Simulation summary

Formula & Space group & Case & Functional & Remark & Result & experiment \\
\hline
ferroelectric orthorhombic hafnium dioxide & - & (100) surface, 7.8 Å thick layer & PBEsol & - & electron affinity 3.17 eV & HfO2 (phase not stated): electron affinity = 2.7 eV \\
hafnium titanate & P2₁, no. 4 & (100) surface, 9.7 Å thick layer & PBEsol & - & surface energy 1.44 J/m2 & - \\
HfZrNbTe₆ & Cm, no. 8 & - & PBE & doubtful: it includes the strain energy of another functional's geometry & formation energy -0.68 eV/atom & - \\
Ti₂SiGe & Pmmm, no. 47 & neutral V_{Ti} (site 1 of 2), supercell of 32 atoms & PBE & - & mean outward shift of the defect site's first shell of neighbours -0.058 Å; largest shift of a host atom 0.126 Å & - \\
CoAgCu & I4mm, no. 107 & (110) surface, 7.4 Å thick layer & LDA & - & magnetic moment 0.53 μB/atom & - \\
La₃NbO₇ & Cmcm, no. 63 & - & PBE & - & lattice constant a 11.19 Å; lattice constant b 7.626 Å; lattice constant c 7.824 Å & a = 11.167, b = 7.629, c = 7.753 Å (diffraction, on the paper's own axes) \\
HfZr₃S₈ & P-3m1, no. 164 & two-dimensional crystal, layer number N = 1 & HSE06@PBE & - & ionization potential 6.95 eV & - \\
sodium ferrite & R-3m, no. 166 & (11-20) surface, 7.1 Å thick layer & WC & - & work function 2.99 eV & - \\
AsSbCl3I3 & P3 & sheet, 1 layer & HSE06 & - & computed smallest direct gap 3.789 eV & - \\
KZnBi & P4/nmm, no. 129 & - & PBEsol & - & lattice constant a 4.705 Å; lattice constant c 8.042 Å; density 5.848 g/cm³; mean distance to the nearest neighbour 3.061 Å; shortest distance between two atoms 2.846 Å & - \\
hexagonal yttrium(III) oxide & P-3m1, no. 164 & (0001) surface, 11.6 Å thick layer & PBEsol & - & mean distance to the nearest neighbour 2.261 Å; distance between the film's outermost nuclei 9.946 Å; shortest distance between two atoms 2.186 Å & - \\
Bi₂SbAs₃Se₂Te₇ & - & two-dimensional crystal & PBE & - & mean distance to the nearest neighbour 2.864 Å; height between the outermost atoms 7.318 Å; lattice constant a 4.171 Å; lattice constant b 21.93 Å; mean distance from Sb to its 6 nearest neighbours 3.032 Å; mean distance from As to its 6 nearest neighbours 2.932 Å & - \\
Ga₄B₂P₅Sb & P3m1, no. 156 & - & rev-vdW-DF2 & - & density of states within about 0.4 eV of the Fermi level 0.115 states/eV per atom & - \\
Al₃In₃Ga₂N₈ & Cm, no. 8 & - & PET-OMAD-S (machine-learned potential) & - & formation energy -0.65 eV/atom & - \\
HfMoN₂ & P-6m2, no. 187 & (11-20) surface, 4.5 Å thick layer & PBEsol & - & work function 3.73 eV & - \\
Al₂PCl & Pmn2₁, no. 31 & two-dimensional crystal, layer number N = 1 & RPBE+D3 & - & formation energy -0.60 eV/atom & - \\
MoNiSi₄ & C2/m, no. 12 & - & PBEsol & - & lattice constant a 6.393 Å; lattice constant b 3.694 Å; lattice constant c 7.529 Å; density 5.198 g/cm³; mean distance to the nearest neighbour 2.335 Å; mean distance from Mo to its 8 nearest neighbours 2.555 Å & - \\
AgTlTe & Pnma, no. 62 & (010) surface, 7.3 Å thick layer & MACE-MPA-0 (machine-learned potential) & - & surface energy 0.17 J/m2 & - \\
TiTaMo₂Si₈ & C222, no. 21 & neutral Hᵢ, supercell of 24 atoms & r2SCAN & - & largest shift of a host atom 0.236 Å & - \\
MgCdCu₄Si₂Se₈ & Pm, no. 6 & - & PBEsol & - & electron effective mass 0.10 m_e & - \\
SrSnP & - & (100) film, about 9 Å thick (on the ordered crystal's own axes), with Ga for the outermost Sn & r2SCAN & - & computed band gap 0.00 eV & - \\
Ge₄H & - & two-dimensional crystal, outermost H replaced by Br & HSE06 & - & computed smallest direct gap 0.906 eV & - \\
NaPO₂ & Imm2, no. 44 & - & PBEsol & - & volume 15.4 Å³/atom & - \\
NaAgSc₂TeSe₃ & Pmmm, no. 47 & - & PET-MAD-S 1.6 (machine-learned potential) & - & volume 22.9 Å³/atom & - \\
diaspore (HAlO2) & Pnma & - & PBE0@PBE & - & computed band gap 8.58 eV & - \\
AuCu₂Al & Pmmm, no. 47 & (110) surface, 8.8 Å thick layer & PBEsol & - & mean distance to the nearest neighbour 2.581 Å; distance between the film's outermost nuclei 6.915 Å; shortest distance between two atoms 2.524 Å & - \\
Fe₄Co₆MnNi₅ & Fmmm, no. 69 & - & PBE & - & volume 11.2 Å³/atom & - \\
GeSn₃O₈ & P3, no. 143 & - & PBE & - & density 3.364 g/cm³; mean distance to the nearest neighbour 1.868 Å; lattice constant a 5.599 Å; lattice constant c 10.12 Å; mean distance from Sn to its 4 nearest neighbours 1.958 Å & - \\
copper(II) oxide & P4₂/mmc, no. 131 & P_{O}, 1-in-16 replacement & PBEsol & - & density of states within about 0.4 eV of the Fermi level 0.509 states/eV per atom & - \\
WMoSSe₃ & P3m1, no. 156 & Nb_{Mo}, 1-in-4 replacement & PET-OMat-S+D3(BJ) (machine-learned potential) & - & substitution energy -0.65 eV & - \\
WMoS₄ & - & neutral S_{Mo} in a sheet, supercell of 36 atoms & HSE06 & - & electron affinity 4.92 eV & - \\
SnSi₃ & Pmn2₁, no. 31 & (100) surface, slab thickness 8.1 Å, H-passivated & HSE06@PBE & - & ionization potential 5.01 eV & - \\